| formula | space group | system | method | remark | result | experimental value |
|---|---|---|---|---|---|---|
| In4AlN2Sb3 | R3m | - | DFT (PBE) | - | energy of formation 0.3 eV per atom | - |
| CoAuIn4 (11-20) surface | R-3m | slab thickness = 4.5 Å | MACE-MPA-0 (machine-learned potential) | - | surface energy 0.7 J/m² | - |
| beta-GaS | P6_3/mmc | 2D sheet, 2 ML | PBE+D3 | - | ionization potential 6.0 eV | GaS (P63/mmc): ionisation energy 6.5 eV (ultraviolet photoemission in ultrahigh vacuum) |
| tetragonal MoSi2 (001) surface | - | slab thickness = 11.8 Å | DFT-LDA | - | density of states within about 0.2 eV of the Fermi level 0.384 states/eV per atom | - |
| MgZnO2 | R3m | neutral Mg vacancy, 28-atom cell | DFT (PBE) | - | mean outward shift of the defect site's first shell of neighbours 0.244 Å; largest shift of a host atom 0.252 Å | - |
| Ge3Si3N8 | P-6 | silicon-site antimony, 1 out of 6 | r2SCAN+D3(BJ) | doubtful | net spin moment of the cell 0.500 μB; largest spin moment on one atom 0.088 μB | - |
| OsS2 (100) surface | Pnnm | slab thickness = 9.0 Å | DFT-LDA | doubtful: it includes the strain energy of another functional's geometry | surface energy 2.5 J/m² | - |
| Ti2NbN3 (001) surface | I4/mmm | slab thickness = 6.5 Å | DFT (PBE) | - | work function 3.1 eV | - |
| GaLu3O6 | R3 | - | DFT (PBEsol) | - | density 9.415 g/cm³; mean distance to the nearest neighbour 2.067 Å; lattice constant a 5.434 Å; lattice constant c 14.29 Å; mean distance from Lu to its 6 nearest neighbours 2.206 Å | - |
| Zr2N2S | C2/m | sulfur-site chlorine, +2.4% biaxial strain in the (11-20) plane, 1/7 doping | revPBE | doubtful: it includes the strain energy of another functional's geometry | substitution energy 0.3 eV | - |
| Al4AsP3 | P-43m | - | MACE-MPA-0 (machine-learned potential) | - | energy of formation -0.6 eV per atom | - |
| ZrTe2 | P-3m1 | - | r2SCAN+D3(BJ)+SOC | - | theoretical band gap 0.0 eV | - |
| SrZrO3 | Imma | - | r2SCAN meta-GGA | doubtful: it includes the strain energy of another functional's geometry | energy of formation -3.6 eV per atom | SrZrO3 (orthorhombic perovskite, Pnma): formation enthalpy -1768 kJ/mol (powder, 298.15 K, emf third-law analysis combined with binary oxide data) |
| K5Cl3Br2 | C2/m | neutral K interstitial, 30-atom cell, from the pure elements | PBE+D3(BJ) | doubtful: it includes the strain energy of another functional's geometry | defect formation energy 2.0 eV | - |
| KNaI2 (11-20) surface | R-3m | slab thickness = 7.1 Å | HSEsol | - | electron affinity 1.8 eV | - |
| GaAlSb2 (11-20) surface | R3m | slab thickness = 6.6 Å | r2SCAN meta-GGA | - | electron affinity 4.7 eV | - |
| Sc2LaAlO6 | R3 | Cd substituting for Al, 1 in 4 | DFT (PBE) | - | lattice constant a 5.475 Å; lattice constant c 14.57 Å; mean distance from the doped site to its 6 nearest neighbours 2.349 Å; change in volume per atom 2.720 % | - |
| Nb2CN (100) surface | Imm2 | slab thickness = 7.6 Å | DFT (PBEsol) | - | surface energy 3.3 J/m² | - |
| PtGe2 (010) surface | Pnnm | slab thickness = 12.6 Å | DFT (PBE) | - | density of states within about 0.2 eV of the Fermi level 0.445 states/eV per atom | - |
| SnBiSbTe4 | - | I substituting for Te (next to 3 Bi and 3 Sn) in a sheet, 1 in 16 | DFT (PBE) | - | work function 4.1 eV | - |
| Pt3S2Se4 | P3m1 | Cl substituting for S (site 1 of 2), 1 in 8 | r2SCAN+D3(BJ) | - | lattice constant a 3.674 Å; lattice constant c 15.59 Å; mean distance from the doped site to its 3 nearest neighbours 2.593 Å; change in volume per atom 0.608 % | - |
| Ba2Mn2OSe2F2 (100) surface | I4/mmm | slab thickness = 4.2 Å | DFT (PBEsol) | - | net moment 1.1 μB per atom | - |
| Fe2PtPd (110) surface | Pmmm | slab thickness = 4.3 Å | vdW-DF | - | work function 4.9 eV | - |
| Sn2SSe3 | P2_1/m | - | r2SCAN+D3(BJ) | - | volume 26 Å³ per atom | - |
| K2Be2AsP | P-6m2 | neutral Be vacancy (next to 3 P), 24-atom cell, from the pure elements | MACE-MPA-0 (machine-learned potential) | - | defect formation energy 2.0 eV | - |
| TaNbCo6 | Fm-3m | Mo substituting for Ta, 1 in 4 | DFT (PBEsol) | - | substitution energy 0.7 eV | - |
| Li2SbNbO6 | R-3 | (11-20) surface, 10.4 Å film | DFT (PBE) | - | ionization potential 7.2 eV | - |
| WMo2Si6 | C222 | (001) surface, 13.2 Å film | DFT (PBE) | - | surface energy 1.9 J/m² | - |
| NbWS3Se | P3m1 | - | PBE+D3(BJ) | - | energy of formation -1.0 eV per atom | - |
| TiNbAlC (11-20) surface | P6_3mc | slab thickness = 4.6 Å | DFT (PBE) | - | work function 3.7 eV | - |
| WSSe | - | 2D sheet | HSE06 hybrid DFT | doubtful | ionization potential 5.5 eV | - |
| LiAsF6 | R-3 | neutral native fluorine interstitial, periodic cell with 32 atoms | DFT (PBEsol) | - | net spin moment of the cell 1 μB; largest spin moment on one atom 0.704 μB | - |